DFT results

* open-framework silicon (Si24), uniaxial [010] strain of +0.8%: GGA-PBEsol computed E_gap 0.4 eV [experiment: unstrained Si (Si24, orthorhombic, Cmcm): band gap 1.3 eV (direct, approximate value)]
* CdBr2 (cadmium bromide) (Fm-3m): RPA@r2SCAN formation energy per atom -0.8 eV per atom [experiment: CdBr2 (R-3m): formation enthalpy -314.4 kJ/mol (293 K)]
* MoTaSi (Fmmm): r²SCAN mean atomic volume 15 A^3/atom
* PtScP (P-6m2): GGA-PBEsol formation energy per atom -1.3 eV per atom
* SnPbSeTe (R3m): SCAN (remark: doubtful: it includes the strain energy of another functional's geometry) formation energy per atom -0.4 eV per atom
* HgCd3S3Se (Amm2): MS0 electron band mass 0.09 m₀
* Fe4VMg (F-43m): GGA-PBEsol (remark: doubtful) compression modulus 162 GPa
* As2O2Se (I4/mmm): N12 lowest zone-center optical phonon frequency (negative if imaginary) -213.7 cm^-1
* Ta2ZrC3 (Immm): SevenNet-0 (machine-learned potential) formation energy per atom -0.8 eV per atom
* Ti2Ni2BaO7 (I4/mmm): r2SCAN+rVV10 (remark: not the ground state) mean atomic volume 11 A^3/atom
* Ca2TlInBr5Cl (P1): MACE-MPA-0 (machine-learned potential) (remark: without LO-TO splitting) highest-frequency Γ mode without LO–TO splitting 212 cm^-1
* TiY3O (Pm-3m): SevenNet-l3i5 (machine-learned potential) (remark: without LO-TO splitting) highest-frequency Γ mode without LO–TO splitting 297 cm^-1
* AgSr2LiO4 (P4/mmm): HSE (remark: without LO-TO splitting) highest-frequency Γ mode without LO–TO splitting 602 cm^-1
* Pt2NbGe3 (Pm): GGA-PBEsol electronic density of states near the Fermi level (within about 0.2 eV) 0.408 states/eV per atom, VRH shear modulus G 56.91 GPa, Young's modulus (Voigt–Reuss–Hill average) 151.6 GPa, direction-averaged Drude plasma frequency 3.327 eV, ρ × λ (directional average) 20.35 10⁻¹⁶ Ω m², Hill-averaged Poisson ratio 0.332
* NiCuBa2O4 (C2/m), -1% (001) biaxial strain: r2SCAN+rVV10 computed E_gap 1.0 eV
* ScY3Ga2N6 (P3m1), on the lattice of ScIn3Ga2N6: GGA-PBEsol lowest zone-center optical phonon frequency (negative if imaginary) 27.74 cm^-1
* PdBaO3 (P6322): r²SCAN volumetric mass density 5.675 g/cm3, avg. NN distance r_NN 2.152 Å, lattice parameter along the a axis 6.023 Å, c lattice constant 5.435 Å, Ba-site bond length averaged over the 6 nearest neighbours 2.677 Å
* Co4GaAl2Sn (Pmmm): PBEsol+DMFT largest screened d-shell local moment in the paramagnetic phase 0.341 Bohr magnetons, largest instantaneous d-shell magnetic moment 1.367 Bohr magnetons, QP mass enhancement 1.631
* Nb6SnIr (Pm-3): SCAN formation energy per atom -0.4 eV per atom
* MgCa2Ba (Fm-3m): r²SCAN lattice parameter along the a axis 8.528 Å, volumetric mass density 2.590 g/cm3, avg. NN distance r_NN 3.693 Å
* B3PAsSb (Cm), uniaxial [100] strain of +1.6%: GGA-PBEsol strain energy E_s 3.399 meV per atom, uniaxial stress σ (positive in tension) 4.825 GPa
* K2RbCsCl4 (P2/m): DSH computed E_gap 8.8 eV
* Al2AgKS4 (I-42m): DFT-LDA electron band mass 0.27 m₀
* Zn6CdTe7 (R3m): r²SCAN lowest zone-center optical phonon frequency (negative if imaginary) 21.67 cm^-1, one-third of the trace of the high-frequency dielectric tensor 7.852, directionally averaged long-wavelength refractive index 2.802
* GeSiO4 (Cmmm), -3% (001) biaxial strain, out-of-plane dimension fixed: HSE computed E_gap 6.1 eV
* PdCu4La (F-43m): r²SCAN resistivity ρ at 300 K 32 μΩ·cm
* HfGe (P63/mmc): DFT-LDA computed E_gap 0.0 eV [experiment: HfGe (Pnma): band gap 0 eV (metallic, no gap)]
* ZrSnCl6 (R-3), keeping the SnZrBr6 lattice: HSE avg. NN distance r_NN 2.533 Å, Cl-site bond length averaged over the 2 nearest neighbours 2.688 Å
* GaAlSc (I4/mmm): PET-OMat-S (machine-learned potential) (remark: without LO-TO splitting) highest-frequency Γ mode without LO–TO splitting 302 cm^-1
* MnTiF6 (manganese hexafluorotitanate) (Fm-3m), uniaxial ε_[111] = +2%, ε_⊥ = 0: r²SCAN highest spin magnetic moment among all atomic sites 4.428 Bohr magnetons, strain energy E_s 1.932 meV per atom, uniaxial stress σ (positive in tension) 1.973 GPa
* Be2SeTe (I-42d), +2.25% (100) biaxial strain, out-of-plane dimension fixed: GGA-PBEsol (remark: without LO-TO splitting) highest-frequency Γ mode without LO–TO splitting 546 cm^-1
* Au4Pd6LaCa (Immm): MACE-MPA-0 (machine-learned potential) compression modulus 108 GPa